DFT results

Compound, Space group, System, Theory, Remark, Result, observed
AlB2-type VB2, P6/mmm, -, BLYP, -, heat of formation -0.62 eV atom⁻¹, "formation enthalpy -212 kJ/mol, or -0.733 eV per atom (at 298 K, by solute-solvent drop calorimetry)"
monoclinic GeSiN2O, "Cm, no. 8", under biaxial strain of -2.25% in the (100) plane, r²SCAN, -, cell volume per atom 12.4 Å3/atom, -
trigonal Cd4Hg2SSe5, "P3m1, no. 156", "ε_[0001] = -1%, uniaxial", r²SCAN, -, mean strain normal to the load axis 0.322 %, -
In2PAs, P-4m2, +3% biaxial strain in the (001) plane, PET-OMAD-S (machine-learned potential), without LO-TO splitting, highest Γ-point phonon frequency 288 cm^-1, -
tetragonal Sr2ZrTiO6, "P4/mmm, no. 123", 10 GPa, PBEsol, -, CBM effective mass 0.57 m₀, -
InN, -, under biaxial strain of +0.75% in the (0001) plane, PBEsol, -, energy relative to the unstrained structure 1.233 meV atom⁻¹; direction-averaged in-plane stress σ_ip (positive for tension) 1.819 GPa, -
ZnO, F-43m, +2% biaxial strain in the (111) plane, PBEsol+D3(BJ), -, lowest ω_opt(Γ) (< 0 if imaginary) 407.7 cm^-1, -
tetragonal GaSb, "I-4m2, no. 119", -, PBE, -, density of states within about 0.2 eV of the Fermi energy 0.417 states/eV per atom; mean magnitude of the group velocity on the Fermi surface 11.48 10⁵ m/s, -
orthorhombic HfNb3C4, "Pmmn, no. 59", -, MACE-MPA-0 (machine-learned potential), -, lowest ω_opt(Γ) (< 0 if imaginary) 91.11 cm^-1, -
monoclinic Fe2PtPdNi8, "Pm, no. 6", "ε_[001] = -1.5%, uniaxial", EAM (force field), -, cell volume per atom 11.5 Å3/atom, -
rhombohedral Sc2InGaSe6, "R3, no. 146", -, PBEsol, -, ρ_calc 5.265 g/cm3; mean nearest-neighbour distance 2.618 angstrom; lattice parameter a 6.724 angstrom; unit cell dimension c 18.09 angstrom; average distance from the Se site to its 4 nearest neighbors 2.686 angstrom, -
RhO2, -, sheet, PBE, -, density of states within about 0.2 eV of the Fermi energy 0.990 states/eV per atom, -